Calculated properties

| crystal | space group | case | method | remark | result | experimental value |
|---|---|---|---|---|---|---|
| AgBGeO4 | I-4 | - | MACE-MPA-0+D3(BJ) (machine-learned potential) | without LO-TO splitting | top zone-centre optical mode 912 cm⁻¹ | - |
| Cu2C3S3 | P-1, triclinic | Sn_S center (site 2 of 3), 1 out of 12 | HSE06 | - | substitution energy E_sub 1.30 eV | - |
| Ga7N3Sb2As2 | P1, triclinic | - | r2SCAN | - | mean atomic volume 18.3 Å^3/atom | - |
| KSrSb(11-20) | P63/mmc, hexagonal | 11.5 Å thick film | HSE06 | - | calculated direct gap E_g,dir 0.619 eV | - |
| nickel germanide(001) | P4/nmm, tetragonal | 9.6 Å thick film | r2SCAN | - | γ_surf 1.37 J m-2 | - |
| Cd3HgTe4(11-20) | P3m1, trigonal | 11.5 Å thick film | LDA | - | E_vac − E_CBM 4.42 eV | - |
| Cd8Se3Te5 | Cm, monoclinic | Hg_Cd center (site 5 of 5), 1 out of 16 | PET-OMat-S (machine-learned potential) | - | substitution energy E_sub 0.69 eV | - |
| LaYAsSb(11-20) | R3m, rhombohedral | 4.3 Å thick film | HSE12s | - | calculated direct gap E_g,dir 1.434 eV | - |
| Hf6GaBi2 | P-62m, hexagonal | neutral Va_Hf center (12-fold site), 27-atom cell, μ_i = μ_i(pure element) | OFR2 | doubtful: it includes the strain energy of another functional's geometry | E_form 2.13 eV | - |
| Zr2Al3(110) | P4/m, tetragonal | 18.7 Å thick film | HSE06 | - | average DOS within approximately ±0.2 eV of the Fermi level 0.478 states/eV per atom | - |
| ScGa2AlN4 | P-4m2 | neutral Sc vacancy, 32-atom cell | DD-RSH-CAM | - | calculated widest band gap in the vicinity of the Fermi level 1.056 eV; calculated E_gap (HOMO-LUMO) 0.000 eV; net spin magnetization integrated over the cell 1 μ_B; largest local magnetic moment (spin contribution) 0.194 μ_B | - |
| B2 ScZn | - | - | PBEsol | - | heat of formation -0.38 eV atom⁻¹ | formation enthalpy = -83 kJ/mol (298 K, high-temperature direct synthesis calorimetry) |
| Ti2Nb4Mo8AlAg | C2/m | - | PET-OMat-S (machine-learned potential) | - | mean atomic volume 16.4 Å^3/atom | - |
| BaAu2Ga2 | P4/nmm, tetragonal | neutral Va_Ba center, 40-atom cell, μ_i = μ_i(pure element) | OFR2 | doubtful: it includes the strain energy of another functional's geometry | E_form 3.47 eV | - |
| monocalcium aluminate | P21/m, monoclinic | - | DSH | - | calculated widest band gap in the vicinity of the Fermi level 8.756 eV; calculated E_gap (HOMO-LUMO) 8.756 eV | - |
| Fe7Co | Fmmm, orthorhombic | - | PBEsol | doubtful | longitudinal acoustic velocity (polycrystalline average) 6.937 km s⁻¹; S-wave velocity of the polycrystalline material 4.201 km s⁻¹; elastic Debye temperature θ_D 639.1 K | - |
| FrCs3H4O4 | P1, triclinic | - | HSE06 | - | avg. distance from Cs to its 11 NNs 3.222 Å | - |
| TaSn2S2Se4 | C2/m, monoclinic | - | r2SCAN+D3(BJ) | - | heat of formation -0.61 eV atom⁻¹ | - |
| Pd3In | Pm-3m | - | PBEsol | - | a-axis lattice constant 3.970 Å | - |
| KNaMg2Bi2 | P4mm, tetragonal | - | LDA | - | mean atomic volume 29.7 Å^3/atom | - |
| La3InO6 | Cmc21 | Pb substituting for In, 1 in 4 | LDA | doubtful: it includes the strain energy of another functional's geometry | substitution energy E_sub 1.95 eV | - |
| lithium triniobate | Cm, monoclinic | Pb_Li center, 1 out of 4 | DD-RSH-CAM | doubtful | net spin magnetization integrated over the cell 0.500 μ_B; largest local magnetic moment (spin contribution) 0.076 μ_B | - |
| SrAg2GeS4 | Pmn21 | (110) surface, 10.6 Å film | TM | - | E_vac − E_CBM 3.32 eV | - |
| SrPbSn2O6 | I-42m, tetragonal | - | HLE17 | - | electron effective mass 0.40 m0 | - |